Computed values

HSE06 gives the (110) surface of Rb2NaCoF6 in Fm-3m (6.1 Å film) an electron affinity of 4.46 eV.
PBE gives a substitutional N impurity at the O site (NO) (site 2 of 5) in GeSiO4 in C2 (dopant: N, 4.17%) a net spin moment of the cell of 1 μB and a largest spin moment on one atom of 0.277 μB.
optB88-vdW predicts that a slab model of the (10-10) surface of GaAl5N6 (film thickness ca. 9 Å, Miller–Bravais indices {11-20} in the underlying hexagonal lattice) has an ionization potential of 6.04 eV.
PBE+D3(BJ) predicts that a (11-20) slab of SnCdTe2 in R-3m (8.6 Å thin film) has a work function of 4.29 eV.
r²SCAN predicts that N substituting for C (site 2 of 3) in SnSi5C6 in P31m (1 in 18) has a lattice constant a of 5.466 Å, a lattice constant c of 5.153 Å, a mean distance from the doped site to its 4 nearest neighbours of 1.951 Å and a change in volume per atom of -0.215 %.
PBE predicts that a neutral O vacancy defect (VO) in alpha-lithium aluminium oxide in R-3m (28-atom simulation cell, with respect to the elemental phases) (remark: doubtful: it includes the strain energy of another functional's geometry) has a formation energy of 6.80 eV.
MACE-MPA-0 (machine-learned potential) gives neutral Hf on the Nb site (HfNb) in HfTi2Nb2N5 in C2/m (30-atom simulation cell, with respect to the elemental phases) a formation energy of -1.54 eV.
PBEsol gives a (100) slab of MgHg3ZnTe5 in Imm2 (6.8 Å thin film) an ionization potential of 5.00 eV.
HSE06@PBE predicts that the (11-20) surface of HCdOCl in P63mc (5.5 Å film) has a computed band gap of 4.42 eV.
r²SCAN gives a neutral Al-on-Ga antisite (site 2 of 4) in Ga4AlPAs4 in Cm (30-atom cell) a computed widest gap near the Fermi level of 1.636 eV and a computed gap between filled and empty levels of 1.636 eV.
PBE gives a (001) slab of magnesium titanium trioxide (MgTiO3) in C2/m (11.8 Å thin film) an ionization potential of 7.98 eV.
PET-OMat-S (machine-learned potential) gives a (100) slab of β-GaAlO3 in C2/m (17.7 Å thin film) a surface energy of 0.64 J/m2.
PBEsol gives neutral Al on the Sb site (AlSb) in In2Al2As3Sb in R3m (32-atom simulation cell) a computed gap between filled and empty levels of 0.000 eV.
LDA gives D022 titanium trialuminide (remark: doubtful: it includes the strain energy of another functional's geometry) a formation energy of -0.42 eV/atom. Measurements on it find a formation enthalpy of -146.4 kJ/mol (DO22, 298 K).
optB86b-vdW gives an ultrathin sheet of GeBiSbTe4 in R3m (number of layers: 2) (remark: doubtful) an ionization potential of 5.33 eV.
r²SCAN predicts that a substitutional Si impurity (SiC) in 3R graphite (carbon) (1 out of 32) (remark: doubtful: the k-points may have missed a band edge, or a crossing of bands) has a computed gap between filled and empty levels of 0.184 eV.
PET-OMat-S (machine-learned potential) gives Cd substituting for Zn (next to 1 S and 3 Se) in Zn2SSe in P3m1 (1 in 18) a substitution energy of 0.47 eV.
PET-OMAD-S (machine-learned potential) predicts that a (100) slab of Ba2Sb in I4/mmm (7.9 Å thin film) has a surface energy of 0.33 J/m2.
r²SCAN+rVV10 gives a substitutional Ga impurity at the Si site (GaSi) (site 2 of 3) in Pt2Pd2GeSi3 in Pm (dopant: Ga, 16.7%) a density of states within about 0.4 eV of the Fermi level of 0.230 states/eV per atom.
WC predicts that a (001) film of MgSiO3 (about 7 Å thick, with S for the outermost O) has an electron affinity of 4.33 eV.
PBEsol predicts that a (010) slab of monoclinic hafnium(IV) oxide (5.2 Å thin film) has a computed smallest direct gap of 1.918 eV. Measurements on bulk HfO2 (monoclinic, P21/c) find a smallest direct gap of 5.61 eV (powder, 300 K, diffuse reflectance).
r²SCAN+D3(BJ) predicts that a neutral S vacancy (site 2 of 2) in Li3BS3 in Pnma (28-atom cell) has a computed widest gap near the Fermi level of 1.726 eV and a computed gap between filled and empty levels of 1.726 eV.
PBE predicts that Sc6FeSb2 in P-62m has a density of states within about 0.4 eV of the Fermi level of 0.989 states/eV per atom.
PBE predicts that NiCuIn in P3m1 has a formation energy of 0.05 eV/atom.